Computed values

When the (100) surface of HfSe (I41md) (10.6 Å film) is calculated with HSE06 hybrid DFT, the calculated E_g (direct) is 0.353 eV.

When Ga2SnI6 (gallium tin iodide) (R3, No. 146) is calculated with GLLB-SC, the m_h* (harmonic average over directions) is 1.325 m_0.

We ran r2SCAN meta-GGA on the (100) surface of CaGe3 (calcium germanide) (I4/mmm, No. 139) (7.6 Å thick film) and found that its N(E) within ~0.2 eV of E_F is 0.384 states/eV per atom.

When BaSr2S3 (barium strontium sulfide) (C2/c, No. 15) is calculated with DFT (PBEsol), the K_0 is 50 GPa.

We ran HSEsol on the (100) surface of HfNi2B2 (I4/mmm) (6.8 Å film) and found that its calculated band gap is 0.00 eV.

We ran MACE-MPA-0 (machine-learned potential) on MnFeCo3NiPd2 (C2/m, No. 12) and found that its isotropic shear modulus μ (Hill approximation) is 80.37 GPa, its modulus of elasticity (Hill average) is 208.1 GPa, its highest Gamma-point phonon wavenumber of the calculated cell is 245.8 cm⁻¹, its ΔH_mix relative to MnFeCo3Ni3 (C2/m) and MnFeCo3Pd3 (C2/m) is 14.49 meV atom⁻¹, its Hill-averaged Poisson ratio is 0.294 and its speed of sound (longitudinal, polycrystalline) is 5.481 km s⁻¹.

We ran SevenNet-l3i5 (machine-learned potential) on Vac(Zn)⁰ (site 3 of 4) in MgZn7O8 (magnesium zinc oxide) (C2, No. 5) (32 atoms per supercell, pure elements as reference) and found that its E_form is 5.25 eV.

We ran MACE-MPA-0 (machine-learned potential) on LuTaO4 (lutetium tantalum oxide) (I41/a, No. 88) and found that its mean atomic volume is 12.1 Å3/atom. In experiments on LuTaO4 (P2/c), the volume is 11.92 Å³/atom (diffraction).

We ran r2SCAN meta-GGA on La4FeNiO8 (lanthanum iron nickel oxide) (C2/m, No. 12) and found that its net magnetic moment μ is 0.29 μB/atom.

When the (110) surface of Sc-Zr-Zn compound ScZr2Zn3 (P4/mmm, No. 123) (9.3 Å thick film) is calculated with r2SCAN meta-GGA, the average nearest-neighbor distance is 2.820 Å, the vertical distance between the film's topmost and bottommost nuclei is 7.285 Å and the minimum atomic pair distance r_min is 2.807 Å.

We ran DFT (PBEsol) on a (100) slab of Sr-In-Bi compound SrIn2Bi (thickness ≈ 10 Å, indices referred to the ordered cell, Ga substituted for the outermost In) and found that its N(E) within ~0.2 eV of E_F is 0.368 states/eV per atom.

We ran r2SCAN meta-GGA on Vac(Sn)⁰ (next to 3 Se and 3 Sn) in Sn5Se4 (tin selenide) (P21/c, No. 14) (36-atom supercell, Sn-rich conditions) (remark: doubtful: it includes the strain energy of another functional's geometry) and found that its E_form is 0.83 eV.